Calculated properties

crystal & space group & method & volume [Å³ per atom] & experiment \\
\hline
YbNi₃ & R-3m, No. 166 & r2SCAN & 14 & - \\
Hf2SnO6 & Pbcn & HSE06 & 12 & - \\
ZrNb2N & P4/nmm & r2SCAN & 15 & - \\
SrSnSe₂ & R-3m, No. 166 & r2SCAN+rVV10 & 29 & - \\
TlAg₃In₂S₆ & C222, No. 21 & r2SCAN+rVV10 & 25 & - \\
zirconium orthosilicate & Cmcm, No. 63 & r2SCAN & 12 & ZrSiO4 (I41/amd): volume = 10.86 Å³/atom (diffraction) \\
TlIn₄Bi₃ & I4/mcm, No. 140 & r2SCAN+rVV10 & 29 & - \\
PdGeSe & Pca21 & r2SCAN+rVV10 & 18 & - \\
Ga₈As₇N & F-43m, No. 216 & r2SCAN & 21 & - \\
NaBiTeSe & R-3m & r2SCAN+rVV10 & 29 & - \\
CaCo₂O₄ & P2₁/m, No. 11 & r2SCAN+rVV10 & 11 & - \\
KTlTi2V2O10 & Pna21 & r2SCAN+U & 15 & - \\
CsNa₂Sn₃Sb₃ & P3m1, No. 156 & r2SCAN+rVV10 & 34 & - \\
Cs₈CdIn₁₀ & P4/nnc, No. 126 & r2SCAN & 48 & - \\
Zn₂GaO₂N & P6₃mc, No. 186 & HSE06 & 12 & - \\
Mg4TiN4 & P-1 & r2SCANh & 12 & - \\
Ti4N3Cl2 & P-3m1 & vdW-DF3-opt2 & 12 & - \\
Ba₄SrCo₂N₄ & P2₁/c, No. 14 & r2SCAN & 24 & - \\
K₂Pr₃CuIn₂SeS₆ & P3m1, No. 156 & r2SCAN+rVV10 & 27 & - \\
layered LCO & R-3m, No. 166 & r2SCANh & 8 & volume = 8.04 Å³/atom (298 K, diffraction) \\
Ba2Ir3O9 & I23 & r2SCAN & 15 & - \\
InSbS₃ & Pnma, No. 62 & HSEsol & 23 & - \\
Y₄SbTe₃ & Pm-3m, No. 221 & r2SCAN & 29 & - \\
Al₂Ti₂GeO₉ & C2/c, No. 15 & r2SCAN & 10 & - \\
Pb3MoO6 & Cmc21 & HSE06 & 19 & - \\
CsZr₄O₄(AsO₄)₃ & P-42m, No. 111 & r2SCAN & 24 & - \\
YAlSi & Cmcm, No. 63 & r2SCAN & 20 & volume = 19.57 Å³/atom (diffraction) \\
RbNaAl2(CN2)4 & P21212 & r2SCAN & 12 & - \\
Hf₃V₄O₁₆ & I-42d, No. 122 & r2SCAN+U & 12 & - \\
LiGe₃N₄ & Imm2, No. 44 & r2SCAN+rVV10 & 13 & - \\
Y₁₇Bi₃HF₅₉ & Pm, No. 6 & r2SCAN & 12 & - \\
Ta₂FeNi₄ & C2/m, No. 12 & r2SCAN & 13 & - \\